Computed values

- orthorhombic Sn3GeO8 (space group Immm): HSE calculated band gap 2.84 eV
- Sr2SnO4 (space group Imma): HSE calculated band gap 3.53 eV; vs experiment: Sr2SnO4 (Cmce): optical gap 4.6 eV (roughly, at an unstated temperature, by optical absorption)